Simulation summary

Compound  Space group  System  experimental value  Functional  Result
Be2MgN2  P-3m1  +1% [0001] uniaxial strain, lateral dimensions fixed  -  GW (G₀W₀@PBE)  computed band gap 5.54 eV
NRuW  R3m  -  -  LDA  E_form -0.31 eV per atom
BInP2  R-3m  -  -  WC  density of states N(E) averaged over approximately EF ± 0.2 eV 0.358 states/eV per atom; average band velocity magnitude at EF 9.593 10⁵ m/s
Cu2MoTi  Pmmm  -  -  PBEsol  E_form 0.07 eV per atom
Cu3Au-type Ir3Ta  -  -  volume = 14.70 Å³/atom (diffraction)  PBEsol  V/N 14.7 Å^3/atom
Pb2TeSe  P4/mmm  -  -  PBEsol  V/N 31.0 Å^3/atom
AgBr2Na  P4/mmm  -  -  PBEsol  longitudinal acoustic velocity (polycrystalline average) 3.213 km/s; transverse acoustic velocity vT in polycrystalline form 1.551 km/s; Debye temperature from elastic wave velocities 180.1 K
rhombohedral yttrium oxide fluoride  R-3m  -  volume = 13.10 Å³/atom (diffraction)  PBEsol  V/N 12.8 Å^3/atom